Within HSE06, K3La3TiS8 (R-3m) is found to have a theoretical min. direct gap of 2.48 eV and a theoretical SOC-corrected band gap of 2.44 eV.
Sr₂PbS₃ (Immm, no. 71) was studied in r2SCAN+rVV10, where its theoretical min. direct gap equals 2.61 eV and its theoretical SOC-corrected band gap equals 2.00 eV.
Within HSE06, ordered AgGa₀.₅Al₀.₅Se₂ (I4̄, no. 82) is found to have a theoretical min. direct gap of 1.88 eV and a theoretical SOC-corrected band gap of 1.84 eV.
Within r²SCAN, Bi₃O₄Cl (P4/mmm, no. 123) is found to have a theoretical min. direct gap of 1.94 eV and a theoretical SOC-corrected band gap of 1.17 eV. Experiment gives Bi3O4Cl (C2/c) an optical gap of 2.79 eV (at an unstated temperature, on a powder).
Within HSE06, CsRb₂As (P6₃/mmc, no. 194) is found to have a theoretical min. direct gap of 0.51 eV, a theoretical SOC-corrected band gap of 0.31 eV and a theoretical minimum direct band gap with spin-orbit coupling of 0.50 eV.
Within HSE06, ordered Cs₀.₅Li₀.₅PrS₂ (Cmcm, no. 63) (remark: 4f levels left out) is found to have a theoretical min. direct gap of 2.68 eV.
Tl₂TbTmS₄ (P2/m, no. 10) was studied in r2SCAN+rVV10 (remark: 4f levels left out), where its theoretical min. direct gap equals 1.93 eV, its theoretical SOC-corrected band gap equals 1.46 eV and its theoretical minimum direct band gap with spin-orbit coupling equals 1.88 eV.
Sr2Cu5F14 (C2/c) was studied in HSE06, where its theoretical min. direct gap equals 4.51 eV.
K3Tl3CaBr8 (R-3m) was studied in r2SCAN+rVV10, where its theoretical min. direct gap equals 3.88 eV and its theoretical SOC-corrected band gap equals 3.61 eV.
BaMg₂BiSb (P3m1, no. 156) was studied in HSE06, where its theoretical min. direct gap equals 1.55 eV, its theoretical SOC-corrected band gap equals 0.74 eV and its theoretical minimum direct band gap with spin-orbit coupling equals 1.05 eV.
Within HSE06, K₂HfBr₆ (P2₁/c, no. 14) is found to have a theoretical min. direct gap of 4.53 eV, a theoretical SOC-corrected band gap of 4.31 eV and a theoretical minimum direct band gap with spin-orbit coupling of 4.31 eV.
Within HSE06, AuSe₄S₂Br₂ (P1̄, no. 2) is found to have a theoretical min. direct gap of 1.11 eV.
Within HSE06, TlNiRhCl₆ (P312, no. 149) is found to have a theoretical min. direct gap of 3.27 eV and a theoretical SOC-corrected band gap of 3.03 eV.
Within HSE06, SrY₂S₄ (Fd3̄m, no. 227) is found to have a theoretical min. direct gap of 3.61 eV and a theoretical SOC-corrected band gap of 3.51 eV. Measurements on SrY2S4 (orthorhombic, Pnma) find a band gap of 3.1 eV.
Within HSE06, KCd₂MnBr₈ (P1̄, no. 2) is found to have a theoretical min. direct gap of 0.97 eV.
dittmarite-type KMnPO₄·H₂O was studied in HSE06, where its theoretical min. direct gap equals 5.13 eV.